DFT results

triclinic Cd4P7Te (P1), intermediate pair configuration by HSE06 → theoretical largest energy gap near the Fermi level 1.125 eV, theoretical ε(lowest unoccupied) − ε(highest occupied) 1.125 eV
TiHf2S4Se2, neutral Se-on-S antisite (next to 2 Hf and 1 Ti) in a sheet, 27 atoms per supercell by TPSS → theoretical largest energy gap near the Fermi level 0.386 eV, theoretical ε(lowest unoccupied) − ε(highest occupied) 0.386 eV
CdZnSSe (Pm) by DSH → theoretical largest energy gap near the Fermi level 2.324 eV, theoretical ε(lowest unoccupied) − ε(highest occupied) 2.324 eV; vs measured: Cd0.5Zn0.5S0.5Se0.5 (wurtzite, P63mc): band gap 2.43 eV (film, 300 K, optical transmission)
tetragonal Ga5Al3As8 (gallium aluminum arsenide) (P-4m2), substitutional Sn on the Ga site (site 2 of 2), sublattice concentration 1/20 by r2SCAN → theoretical largest energy gap near the Fermi level 1.324 eV, theoretical ε(lowest unoccupied) − ε(highest occupied) 0.000 eV
cubic IrPTe (P213) by LAK → theoretical largest energy gap near the Fermi level 1.292 eV, theoretical ε(lowest unoccupied) − ε(highest occupied) 1.292 eV
parahibbingite (H3Fe2O3Cl), substitutional Cu on the Fe site (4-fold site), sublattice concentration 1/8 by r2SCAN → theoretical largest energy gap near the Fermi level 0.343 eV
In4Ga3Sb7 (I-4m2), neutral Ga interstitial, 28-atom cell by HSE06 → theoretical largest energy gap near the Fermi level 0.241 eV, theoretical ε(lowest unoccupied) − ε(highest occupied) 0.000 eV
orthorhombic aluminum orthovanadate (Pnc2), substitutional N on the O site (next to 2 Al and 1 V), sublattice concentration 1/16 by DD-RSH-CAM → theoretical largest energy gap near the Fermi level 3.490 eV, theoretical ε(lowest unoccupied) − ε(highest occupied) 3.490 eV, cell spin magnetic moment 1 Bohr magnetons, max. atomic spin moment m_s 0.753 Bohr magnetons
In2Ga3AlSb6 (P-4m2), Si substituting for Sb (site 1 of 3), 1 in 12 by HSE06 → theoretical largest energy gap near the Fermi level 0.630 eV, theoretical ε(lowest unoccupied) − ε(highest occupied) 0.000 eV
tetragonal barium molybdate(VI), substitutional Ru on the Mo site, sublattice concentration 1/8 by PBEsol → theoretical largest energy gap near the Fermi level 1.850 eV, theoretical ε(lowest unoccupied) − ε(highest occupied) 0.611 eV; vs measured: undoped BaMoO4 (scheelite, I41/a): optical gap 4.47 eV (powder, ball-milled 30 min at 850 rpm, crystallite size 27 nm, UV-Vis absorption)
rhombohedral CuK3C4N4 (R3c), neutral N-on-C antisite (3-fold site), 24 atoms per supercell by PBEsol → theoretical largest energy gap near the Fermi level 2.637 eV, theoretical ε(lowest unoccupied) − ε(highest occupied) 0.527 eV
monoclinic In4GaAl3P8 (indium gallium aluminum phosphide) (Pm) by HSE06 → theoretical largest energy gap near the Fermi level 1.912 eV, theoretical ε(lowest unoccupied) − ε(highest occupied) 1.912 eV
monoclinic silicon(IV) selenide (P21/c), substitutional Sn on the Si site (site 2 of 2), sublattice concentration 1/8 by PBE0 → theoretical largest energy gap near the Fermi level 3.528 eV, theoretical ε(lowest unoccupied) − ε(highest occupied) 3.528 eV; vs measured: undoped SiSe2 (phase not stated): band gap 2.4 eV
monoclinic Zn2Ag2TeO6 (C2/m) by PBEsol → theoretical largest energy gap near the Fermi level 0.587 eV, theoretical ε(lowest unoccupied) − ε(highest occupied) 0.587 eV
orthorhombic InGa7Sb8 (indium gallium antimonide) (Pmm2) by HSE06 → theoretical largest energy gap near the Fermi level 0.571 eV, theoretical ε(lowest unoccupied) − ε(highest occupied) 0.571 eV
Be2Sn2P3As (C2), Ga substituting for Sn, 1 in 8 by PBEsol → theoretical largest energy gap near the Fermi level 0.636 eV, theoretical ε(lowest unoccupied) − ε(highest occupied) 0.000 eV
monoclinic ScIn3S6 (scandium indium sulfide) (P21/m) by PBE0 → theoretical largest energy gap near the Fermi level 2.795 eV, theoretical ε(lowest unoccupied) − ε(highest occupied) 2.795 eV
MgZnO2 (Cmmm), neutral O vacancy (site 3 of 4), 24-atom cell by PBEsol+D3(BJ) → theoretical largest energy gap near the Fermi level 1.083 eV, theoretical ε(lowest unoccupied) − ε(highest occupied) 1.083 eV; vs measured: Mg0.5Zn0.5O (alloy): band gap 4.5 eV (film, metastable solid solution)
cubic perovskite rubidium calcium hydride by HSE06 → theoretical largest energy gap near the Fermi level 4.459 eV, theoretical ε(lowest unoccupied) − ε(highest occupied) 4.459 eV
SrZrO3 (Pnma), Hf substituting for Sr, 1 in 8 by HSE06 → theoretical largest energy gap near the Fermi level 5.556 eV, theoretical ε(lowest unoccupied) − ε(highest occupied) 0.000 eV
orthorhombic Cs2Li3GaO4 (cesium lithium gallium oxide) (Ibam) by CAM-B3LYP → theoretical largest energy gap near the Fermi level 8.857 eV, theoretical ε(lowest unoccupied) − ε(highest occupied) 8.857 eV
tetragonal MgZnS2 (magnesium zinc sulfide) (P-4m2), substitutional In on the Zn site, sublattice concentration 1/8 by HSE06 → theoretical largest energy gap near the Fermi level 2.544 eV, theoretical ε(lowest unoccupied) − ε(highest occupied) 0.371 eV, cell spin magnetic moment 0.996 Bohr magnetons, max. atomic spin moment m_s 0.303 Bohr magnetons
monoclinic MoW3SSe7 (Pm) by HSE06 → theoretical largest energy gap near the Fermi level 1.428 eV, theoretical ε(lowest unoccupied) − ε(highest occupied) 1.428 eV
LiCdBO3 (P-6), neutral Li-on-Cd antisite, 36-atom cell by HISS → theoretical largest energy gap near the Fermi level 4.339 eV, theoretical ε(lowest unoccupied) − ε(highest occupied) 0.070 eV, cell spin magnetic moment 1 Bohr magnetons, max. atomic spin moment m_s 0.155 Bohr magnetons
rhombohedral Al2In4P3As3 (R3), substitutional Zn on the Al site (site 2 of 2), sublattice concentration 1/4 by BEEF-vdW → theoretical largest energy gap near the Fermi level 0.634 eV, theoretical ε(lowest unoccupied) − ε(highest occupied) 0.000 eV
tetragonal CdAl2Te4 (cadmium aluminum telluride) (P-42m), neutral He interstitial, 28 atoms per supercell by RS-DDH → theoretical largest energy gap near the Fermi level 2.337 eV, theoretical ε(lowest unoccupied) − ε(highest occupied) 2.337 eV
cotunnite hafnium dioxide (Pnma), substitutional Co on the Hf site, doped with 25% cobalt by PBEsol+SOC (remark: doubtful: the cells may be in different spin or electronic states, so their differences needn't come from the stated change) → theoretical largest energy gap near the Fermi level 1.413 eV, theoretical ε(lowest unoccupied) − ε(highest occupied) 0.000 eV; vs measured: undoped HfO2 (monoclinic, P21/c): band gap 5.7 eV
rhombohedral perovskite lanthanum gallium oxide, substitutional Ta on the La site, sublattice concentration 1/8 by HSE06 → theoretical largest energy gap near the Fermi level 3.866 eV, theoretical ε(lowest unoccupied) − ε(highest occupied) 1.144 eV, cell spin magnetic moment 2 Bohr magnetons, max. atomic spin moment m_s 1.380 Bohr magnetons; vs measured: undoped LaGaO3 (orthorhombic perovskite, Pnma): band gap 4.4 eV
Ca3ScCoO6 (R-3c), Mg substituting for Co, 1 in 4 by HSE06 (remark: doubtful) → theoretical largest energy gap near the Fermi level 1.912 eV
monoclinic Hf3ZrO8 (hafnium zirconium oxide) (Pm) by DD-RSH-CAM → theoretical largest energy gap near the Fermi level 5.707 eV, theoretical ε(lowest unoccupied) − ε(highest occupied) 5.707 eV
trirutile zinc tantalate, substitutional Bi on the Ta site, sublattice concentration 1/8 by HSE06 → theoretical largest energy gap near the Fermi level 2.971 eV, theoretical ε(lowest unoccupied) − ε(highest occupied) 2.971 eV; vs measured: undoped ZnTa2O6 (Pbcn): band gap 4.36 eV
K2Pb2AsSb (P3m1) by BEEF-vdW → theoretical largest energy gap near the Fermi level 0.375 eV, theoretical ε(lowest unoccupied) − ε(highest occupied) 0.375 eV